First-principles data

Task: estimate the r²SCAN+rVV10 result for RbICl4 (I4/mcm).
Answer: mean atomic volume 32 A^3/atom

Q: What does r2SCAN meta-GGA give for the chromium vanadium oxide CrV2O6 (Pc)?
A: The mean atomic volume is 10 A^3/atom.

Task: estimate the r²SCAN+U result for VO2(M2) (C2/m).
Answer: mean atomic volume 10 A^3/atom
Experimentally, it has a volume of 11.42 Å³/atom (diffraction).

Task: estimate the r²SCAN+D3 result for Mg(OH)Cl (P2_1/m).
Answer: mean atomic volume 14 A^3/atom

Task: estimate the r²SCAN+rVV10 result for the rubidium strontium lanthanum iodide RbSrLaI6 (P312).
Answer: mean atomic volume 52 A^3/atom

Q: What does GGA-PBE give for zinc-blende GaP (F-43m)?
A: The mean atomic volume is 21 A^3/atom.
Experiment gives it a volume of 20.24 Å³/atom (diffraction).

Q: What does r2SCAN meta-GGA give for the radium praseodymium oxide Ra3Pr4O9 (R3)?
A: The mean atomic volume is 20 A^3/atom.

Task: estimate the rev-vdW-DF2 result for LuOCl (P4/nmm).
Answer: mean atomic volume 16 A^3/atom

Task: estimate the r²SCAN+rVV10 result for Cs2AgBi intermetallic (Cmme).
Answer: mean atomic volume 44 A^3/atom

Q: What does GGA-PBE give for the tantalum platinum silicide TaPtSi (P4/nmm)?
A: The mean atomic volume is 16 A^3/atom.

Task: estimate the r2SCAN meta-GGA result for CrSbS3 (Pnma).
Answer: mean atomic volume 21 A^3/atom

Q: What does r²SCAN+rVV10 give for LiMo3N2S4 (Cm)?
A: The mean atomic volume is 15 A^3/atom.